Formula & Space group & Case & experiment & Functional & Remark & Result \\
\hline
trigonal Zr16ZnAl3C13S7 & #156 & (0001) slab & - & r2SCAN & - & surface energy 0.04 J/m2 \\
orthorhombic Cs2HfO3 (cesium hafnium oxide) & #62 & (101) slab & - & r2SCAN+rVV10 & - & surface energy 0.38 J/m2 \\
tetragonal PdThOTe & #129 & (001) slab & - & r2SCAN & - & surface energy 0.47 J/m2 \\
orthorhombic Y3As2Se & #71 & - & - & r2SCAN & - & calculated band gap 0.00 eV \\
rock salt CaTe & #225 & compare: elements & volume = 31.93 Å³/atom (diffraction), formation enthalpy = -63 kcal/mol & RPBE & - & volume in RPBE 34.10 Å³ per atom; formation energy in RPBE -1.624 eV per atom \\
orthorhombic Mg2PN3 & #36 & (100) slab & - & DD-RSH-CAM, as a correction to r2SCAN+rVV10 & about 1.2 eV more on a face of like energy & ionisation energy by DD-RSH-CAM at the most stable face 4.83 eV; electron affinity by DD-RSH-CAM -1.23 eV \\
rhombohedral RbZr3CoP2S2 & #166 & - & - & r2SCAN & - & calculated band gap 0.00 eV \\
Ac2O3 & P-3m1 & - & volume = 18.16 Å³/atom (diffraction) & r2SCAN & - & volume 18.3 Å³/atom \\
triclinic Bi2B3Br3 & #1 & without spin polarization & - & r2SCAN+rVV10 & - & density 5.21 g/cm³; cohesive energy 3.94 eV/atom \\
Ca3SbN & Cmcm & - & - & r2SCAN & - & bulk modulus 53 GPa \\
K3W3O10 & Cmcm & - & - & r2SCAN & - & magnetic moment 0.00 μB/atom \\
triclinic AgMnF6 (silver manganese fluoride) & #2 & - & - & r2SCAN+U & - & density 4.53 g/cm³; energy above competing phases -54 meV/atom \\
Cu14MgO16 & P-1 & - & - & r2SCAN+U+rVV10 & - & largest atomic moment 0.65 μB; magnetisation 0.00 T; lead of parallel spins over the best other order -40 meV per magnetic atom \\
tetragonal Ta8Ni23 intermetallic & #123 & without spin polarization & - & r2SCAN & - & volume 12.3 Å³/atom \\
MgHgZn2Te4 & I-4 & - & - & r2SCAN+rVV10 & - & density 5.81 g/cm³; energy above competing phases 11 meV/atom; cohesive energy 2.55 eV/atom \\
FeSi7H6 & P-43m & - & - & r2SCAN & - & magnetic moment 0.00 μB/atom \\
BiZnAsO6 & P-31c & (0001) surface & - & r2SCAN & - & surface energy 0.84 J/m2 \\
trigonal BaTh2N3 (barium thorium nitride) & #164 & without spin polarization & - & r2SCAN & - & formation energy -1.54 eV/atom \\
rhombohedral ordered Sr0.75Ca2.25N2 & #148 & - & - & r2SCAN+U & - & shear modulus 32 GPa; Young's modulus 82 GPa \\
orthorhombic Ba2V3O8 (barium vanadium oxide) & #32 & - & - & r2SCAN+U & - & density 4.56 g/cm³; energy above competing phases 117 meV/atom \\
rhombohedral In4Ga3O9(AsO4) & #148 & - & - & r2SCAN & - & bulk modulus 108 GPa \\
tetragonal BaNiGeO & #129 & compare: mixture & - & RPBE against the same mixture relaxed again & - & energy in RPBE above the mixture of its competing phases 57 meV per atom \\
rhombohedral Rb2GeTe3O12 & #166 & without spin polarization & - & r2SCAN+U & - & density 5.43 g/cm³ \\
Hf2ZrO & Cc & (001) surface & - & r2SCAN & - & surface energy 2.00 J/m2 \\